When In4N3P (P3m1) is calculated with DFT-r2SCAN, the heat of formation is -0.03 eV/atom. When KRbPo (I-4m2) is calculated with PBEsol+SOC (remark: doubtful: it includes the strain energy of another functional's geometry), the formation energy referenced to the Fm-3m phases of K2Po and Rb2Po is 5.261 meV atom⁻¹. When rock-salt CsF (Fm-3m) (+0.8% uniaxial strain along [001]) is calculated with HSE06@PBE, the calculated E_gap is 7.36 eV. In experiments on unstrained CsF (NaCl structure, Fm-3m), the band gap is 9.8 eV. When ZrNiAuAl intermetallic (P-6m2) is calculated with SevenNet-0 (machine-learned potential), the G_Hill is 31.57 GPa, the polycrystalline Young's modulus (Hill) is 88.35 GPa, the stiffness matrix element C11 is 185.8 GPa, the stiffness matrix element C12 is 133.9 GPa, the stiffness matrix element C13 is 116.5 GPa and the stiffness matrix element C33 is 207.1 GPa. We ran DFT-PBEsol on NbPtZn intermetallic (P-6m2) and found that its electronic density of states near the Fermi level (within about 0.2 eV) is 0.408 states/eV per atom, its ⟨v_F⟩ is 5.835 10⁵ m/s, its G_Hill is 98.24 GPa, its polycrystalline Young's modulus (Hill) is 255.6 GPa, its stiffness matrix element C11 is 386.9 GPa and its stiffness matrix element C12 is 168.7 GPa. We ran DFT-r2SCAN on beta-CuCNS (P63mc) and found that its volume is 17.0 Å³/atom. As measured, CuCNS (Pbca) has a volume of 16.53 Å³/atom (diffraction). When Ca2Pt3Ag (R-3m) (on the lattice of Ca2Pt3Cu) is calculated with DFT-r2SCAN, the ρλ along the c-axis is 16.19 10⁻¹⁶ Ω m². We ran PET-OMat-S (machine-learned potential) on Cr5S4 (I4/m) (on the lattice of V5S4) (remark: without LO-TO splitting) and found that its highest phonon wavenumber at q = 0 (without LO–TO splitting) is 370 cm^-1.